DFT results

Calculations on Cr1 Ni3 Si1 Ti1 (No. 160) with DFT-r2SCAN yield a mass density of 6.96 g/cm3, an energy above the lowest-energy combination of other phases of 50 meV/atom, a cohesive energy of 4.97 eV per atom and an electronic density of states at the Fermi level N(EF) of 0.51 per eV per atom.
Calculations on Ag1 Ba1 Sb2 (No. 129) with DFT-r2SCAN yield a mean atomic volume of 31.1 Å³/atom.
Calculations on Ge1 O6 Pd1 Te1 (No. 149) with DFT-r2SCAN yield an E(lowest non-FM order) − E(FM) of -42 meV per magnetic atom.
With r²SCAN+U, we obtain for Fe2 Li2 Nb1 O6 (No. 1) a largest atom-resolved magnetic moment of 3.85 μB, a volume magnetization μ0M of 0.00 T and an E(lowest non-FM order) − E(FM) of -48.2 meV per magnetic atom.
With DFT-PBE, we obtain for NaBiS2 (R-3m) a magnetic moment of 0.00 μB/atom.
Calculations on potassium strontium vanadate (No. 62) with DD-r²SCANH with spin-orbit coupling yield a calculated band gap Eg of 7.21 eV.
Calculations on lead hexafluorosilicate (No. 146) with DFT-PBE yield an enthalpy of formation of -2.86 eV per atom.
With DFT-PBE, we obtain for C5 Sc1 Ti4 (No. 87) an enthalpy of formation of -0.69 eV per atom.
With DFT-r2SCAN, we obtain for Co3 Ni3 Pt2 (No. 166) an enthalpy of formation of -0.08 eV per atom.
Calculations on O15 Rb4 (No. 1) with DFT-r2SCAN yield an enthalpy of formation of -0.47 eV per atom.
With DFT-PBE, we obtain for manganese disulfide (No. 115) a largest atom-resolved magnetic moment of 1.33 μB, a volume magnetization μ0M of 0.00 T, an unsigned degree of spin polarisation at EF of 0.0 % and an E(lowest non-FM order) − E(FM) of -77.1 meV per magnetic atom. Experimentally, MnS2 (pyrite, Pa-3) has an ordered moment of 5 μB (for Mn).
Calculations on Bi1 Br3 O3 Sr3 (No. 25) with HSEsol yield an enthalpy of formation of -2.15 eV per atom.
With DFT-r2SCAN, we obtain for O6 Re1 V2 (No. 136) an energy above the lowest-energy combination of other phases of 15 meV/atom and an electronic density of states at the Fermi level N(EF) of 0.34 per eV per atom.
With r²SCAN+U, we obtain for B2 Fe1 O4 (No. 20) a magnetic moment of 0.00 μB/atom.
Calculations on SrFeSi2O6 (Cmcm) with r²SCAN+U yield a mass density of 3.37 g/cm3 and an energy above the lowest-energy combination of other phases of 29 meV/atom.
With r²SCAN+rVV10, we obtain for Be2 C1 N3 Rb1 (No. 38) a mass density of 2.63 g/cm3, an energy above the lowest-energy combination of other phases of 18 meV/atom and a cohesive energy of 5.22 eV per atom.
Calculations on Rb3(OH)3·2H2O (No. 6) with DFT-PBEsol yield a mass density of 3.07 g/cm3.
Calculations on CaCuSi (P63/mmc) with DFT-PBE yield a calculated band gap Eg of 0.00 eV.
With DFT-r2SCAN, we obtain for ZrGeF6 (R-3) a magnetic moment of 0.00 μB/atom.
Calculations on Li1 Na1 O5 Si2 (No. 20) with DFT-r2SCAN yield a mass density of 2.59 g/cm3, an energy above the lowest-energy combination of other phases of 47 meV/atom and a cohesive energy of 5.64 eV per atom.
Calculations on Ba1 Ga1 K1 Te5 (No. 140) with r²SCAN+rVV10 yield a mass density of 5.41 g/cm3, an energy above the lowest-energy combination of other phases of 17 meV/atom and a cohesive energy of 3.28 eV per atom.
Calculations on Mg1 O4 Tl6 (No. 146) with DFT-HSE06 yield a calculated band gap Eg of 1.40 eV.
Calculations on CoFe4GeO8 (Imm2) with r²SCAN+U yield a mean atomic volume of 10.8 Å³/atom.
Calculations on B2 Ir2 Nd1 (No. 70) with DFT-PBE yield a bulk elastic modulus of 193 GPa.
With DFT-r2SCAN, we obtain for Mn1 Na1 P1 (No. 62) an enthalpy of formation of -0.63 eV per atom.
With DFT-r2SCAN, we obtain for B9 N9 Ru2 (No. 160) a mean atomic volume of 6.8 Å³/atom.
With r²SCAN+rVV10, we obtain for Ca1 H6 O6 Si1 (No. 146) a mean atomic volume of 8.1 Å³/atom.
Calculations on Mn2 O4 V1 (No. 74) with r²SCAN+U yield a mean atomic volume of 11.4 Å³/atom.
Calculations on Ca2 O8 Pt3 (No. 166) with DFT-PBE yield a mean atomic volume of 14.3 Å³/atom. In experiments on Ca2 O8 Pt3 (R-3m), the volume is 13.13 Å³/atom (diffraction).
Calculations on Al1 Ga2 Te3 (No. 8) with r²SCAN+rVV10 yield a mean atomic volume of 30.9 Å³/atom.
Calculations on Ba1 F4 Gd2 O2 (No. 164) with DFT-PBE yield a magnetic moment of 0.00 μB/atom.
With DFT-HSE06, we obtain for Cs4 Pb4 Pd1 (No. 82) a calculated minimum direct band gap of 0.60 eV.